MACE-MPA-0 (machine-learned potential) gives orthorhombic BiCuO2 in #62 an average volume per atom of 15.0 Å³ per atom.
PET-OMat-S (machine-learned potential) gives MnWF6 in R-3 an average volume per atom of 16.7 Å³ per atom.
SevenNet-0 (machine-learned potential) gives Sc2TaNbO8 in P2 (-1.5% uniaxial strain along [001]) an average volume per atom of 12.0 Å³ per atom.
PBE predicts that trigonal AlTi3HfN3 in #164 (under uniaxial strain of -0.5% in the [0001] direction) has an average volume per atom of 12.0 Å³ per atom.
In the lab, Se (P3221) shows a volume of 27.10 Å³/atom (diffraction). rev-vdW-DF2 predicts that trigonal Se in #154 has an average volume per atom of 25.2 Å³ per atom.
PBE gives K2NiF4-type RuBa2O4 in #139 (under uniaxial strain of +1% in the [100] direction) an average volume per atom of 15.9 Å³ per atom.
PBEsol predicts that trigonal Ga2AsSb in #156 has an average volume per atom of 25.6 Å³ per atom.
PBEsol predicts that W3Mo5N8 in P-6m2 has an average volume per atom of 9.9 Å³ per atom.
MACE-MPA-0 (machine-learned potential) predicts that monoclinic ZnMgO2 in #12 (under uniaxial strain of +2% in the [010] direction) has an average volume per atom of 10.0 Å³ per atom.
PBE predicts that Mg2SnTiO6 in Pmm2 has an average volume per atom of 13.8 Å³ per atom.
PBEsol predicts that Tl2SnGeCl6 in P4/mmm has an average volume per atom of 29.9 Å³ per atom.
Measurements on NbAs (I41md) find a volume of 17.39 Å³/atom (diffraction). CHGNet 0.3.0 (machine-learned potential) gives NbAs in I41md an average volume per atom of 17.9 Å³ per atom.
SevenNet-0 (machine-learned potential) gives orthorhombic Ti3Ca2BaO9 in #65 an average volume per atom of 12.2 Å³ per atom.
LDA predicts that CaCuO2 in P4/mmm (+1.2% biaxial strain in the (001) plane) has an average volume per atom of 11.3 Å³ per atom.
MACE-MPA-0 (machine-learned potential) gives KLaHfTiO6 in Pmm2 (-1.2% biaxial strain in the (100) plane) an average volume per atom of 13.1 Å³ per atom.
PBEsol gives tetragonal SnHfSr2O6 in #87 an average volume per atom of 13.4 Å³ per atom.
Experiment gives unstrained BN (P63/mmc) a volume of 9.04 Å³/atom (diffraction). LDA gives hexagonal BN (ε_biax = -2.25% in the (0001) plane) an average volume per atom of 8.3 Å³ per atom.
PBEsol gives tetragonal ScCsRb2F6 in #87 an average volume per atom of 20.2 Å³ per atom.
In experiments on Sn (I41/amd), the volume is 27.06 Å³/atom (298 K, diffraction). optB88-vdW predicts that bcc Sn has an average volume per atom of 30.0 Å³ per atom.
PBEsol gives tetragonal Zr2Ba3Te7 in #139 an average volume per atom of 36.0 Å³ per atom.
MACE-MPA-0+D3(BJ) (machine-learned potential) predicts that trigonal GaInN2 in #156 has an average volume per atom of 13.5 Å³ per atom.
rev-vdW-DF2 gives orthorhombic ZnNiO4 in #38 an average volume per atom of 9.4 Å³ per atom.
Experimentally, RuV (Pm-3m) has a volume of 13.37 Å³/atom (diffraction). LAK predicts that CsCl-type RuV has an average volume per atom of 13.9 Å³ per atom.
PBEsol gives trigonal GaIn2Sb3 in #156 an average volume per atom of 32.6 Å³ per atom.
PET-MAD-S 1.6 (machine-learned potential) gives rhombohedral Ta2LiRbO6 in #155 (under 20 GPa pressure) an average volume per atom of 11.1 Å³ per atom.
PET-OMat-S (machine-learned potential) gives VNbTe5 in Amm2 an average volume per atom of 35.0 Å³ per atom.
PET-OMAD-S (machine-learned potential) predicts that trigonal GaIn4B3N8 in #156 has an average volume per atom of 11.3 Å³ per atom.
PBEsol predicts that monoclinic YLa5O9 in #8 has an average volume per atom of 15.5 Å³ per atom.
PBE gives CuPd2AuSn2 in P-3m1 (at 7.5 GPa) an average volume per atom of 16.7 Å³ per atom.
In experiments on unstrained Co3S4 (Fd-3m), the volume is 14.91 Å³/atom (diffraction). PBE gives Co3S4 in Fd-3m (+1.6% uniaxial strain along [001]) an average volume per atom of 14.4 Å³ per atom.
PBEsol gives monoclinic TiZr2HfO8 in #8 an average volume per atom of 13.4 Å³ per atom.
PBE gives monoclinic AlGaIn4P6 in #6 (under uniaxial strain of -1.5% in the [100] direction) an average volume per atom of 24.3 Å³ per atom.